{"formula": "SnO2", "sg": "P1", "xc": "r2SCAN", "volume per atom [Å³ per atom]": 27, "experiment": "SnO2 (P42/mnm): volume 11.92 Å³/atom (diffraction)"}
{"formula": "rutile GeO2", "sg": "P42/mnm", "case": "+1% uniaxial strain along [110]", "xc": "LDA", "volume per atom [Å³ per atom]": 9, "experiment": "unstrained GeO2 (P42/mnm): volume 9.22 Å³/atom (diffraction)"}
{"formula": "YCu₂Al₃", "sg": "P6/mmm", "xc": "r²SCAN+SOC", "volume per atom [Å³ per atom]": 16}
{"formula": "BaPt₄Cd", "sg": "F4̄3m", "case": "+2% isotropic strain within the (001) plane", "xc": "r²SCAN-L", "volume per atom [Å³ per atom]": 20}
{"formula": "gamma-indium monoselenide", "sg": "R3m", "case": "-2% isotropic strain within the (0001) plane", "xc": "rev-vdW-DF2", "volume per atom [Å³ per atom]": 29}
{"formula": "TaCo₃", "sg": "Pmmn", "xc": "r2SCAN", "volume per atom [Å³ per atom]": 12, "experiment": "TaCo3 (Pm-3m): volume 12.36 Å³/atom (diffraction)"}
{"formula": "VSiGe", "sg": "P3₂12", "xc": "PET-OMat-S (machine-learned potential)", "volume per atom [Å³ per atom]": 14}
{"formula": "delafossite AgAlO2", "sg": "R-3m", "case": "at 3 GPa", "xc": "LDA", "volume per atom [Å³ per atom]": 10, "experiment": "AgAlO2 (P63/mmc) at ambient pressure: volume 11.09 Å³/atom (diffraction)"}
{"formula": "Ba₄SiGeS₄Se₄", "sg": "Pm", "xc": "r²SCAN+D3(BJ)-ATM", "volume per atom [Å³ per atom]": 29}
{"formula": "Ga₃ScO₆", "sg": "R3̄", "xc": "r2SCAN", "volume per atom [Å³ per atom]": 11}
{"formula": "Ir₇In", "sg": "Fm3̄m", "xc": "r2SCAN", "volume per atom [Å³ per atom]": 15}
{"formula": "InAl₄NAs₄", "sg": "Imm2", "xc": "MS-B86bl", "volume per atom [Å³ per atom]": 21}
{"formula": "Zr₃BC₃", "sg": "P4/mmm", "xc": "PBEsol", "volume per atom [Å³ per atom]": 12}
{"formula": "Cu₂Al₂SeS₃", "sg": "C2", "case": "uniaxial strain ε = +2% along [010]", "xc": "r²SCAN+D3(BJ)", "volume per atom [Å³ per atom]": 19}
{"formula": "PdNiGe2Si2", "sg": "R-3m", "xc": "HISS", "volume per atom [Å³ per atom]": 15}
{"formula": "V₁₀CoNi", "sg": "C2/m", "xc": "PBEsol", "volume per atom [Å³ per atom]": 12}
{"formula": "CuZnScSe₃", "sg": "Cm", "xc": "PBEsol", "volume per atom [Å³ per atom]": 23}
{"formula": "NaRhS2", "sg": "P-3m1", "case": "-1% uniaxial strain along [11-20]", "xc": "PBEsol", "volume per atom [Å³ per atom]": 17}
{"formula": "InAl₂BN₄", "sg": "P4̄2m", "case": "uniaxial strain ε = +1.2% along [001]", "xc": "r2SCAN", "volume per atom [Å³ per atom]": 10}
{"formula": "Ta₃Li₂", "sg": "I4/mmm", "xc": "HISS", "volume per atom [Å³ per atom]": 17}
{"formula": "Na2InSbI5Br", "sg": "P1", "xc": "PBEsol", "volume per atom [Å³ per atom]": 38}
{"formula": "K₄CaSnSe₂Te₂", "sg": "Pm", "xc": "mBEEF", "volume per atom [Å³ per atom]": 42}
{"formula": "CaAuAg", "sg": "Imm2", "xc": "HSE06", "volume per atom [Å³ per atom]": 23}
{"formula": "K₅AuAs₂", "sg": "R3̄m", "xc": "PBEsol", "volume per atom [Å³ per atom]": 31, "experiment": "K5AuAs2 (P63/mmc): volume 34.15 Å³/atom (diffraction)"}
{"formula": "Ti₂Ge₅C₇", "sg": "R3m", "xc": "PET-OMat-S (machine-learned potential)", "volume per atom [Å³ per atom]": 13}
{"formula": "InGa₄P₃As₂", "sg": "R3m", "xc": "GFN1-xTB (tight binding)", "volume per atom [Å³ per atom]": 23}
{"formula": "Cd5SSe3Te", "sg": "R3m", "case": "-2.4% uniaxial strain along [11-20]", "xc": "r2SCAN", "volume per atom [Å³ per atom]": 29}
{"formula": "Ta₃Rh₅", "sg": "Cmmm", "xc": "PBEsol", "volume per atom [Å³ per atom]": 15}
{"formula": "Li₂ZrI₆", "sg": "R3̄", "xc": "rVV10", "volume per atom [Å³ per atom]": 34}
{"formula": "rammelsbergite (nickel diarsenide)", "xc": "r2SCAN", "volume per atom [Å³ per atom]": 16, "experiment": "volume 16.29 Å³/atom (diffraction)"}
{"formula": "SnGe7C4", "sg": "P3m1", "xc": "r2SCAN", "volume per atom [Å³ per atom]": 16}
{"formula": "In₄GaP₄As", "sg": "I4̄m2", "xc": "LDA", "volume per atom [Å³ per atom]": 24}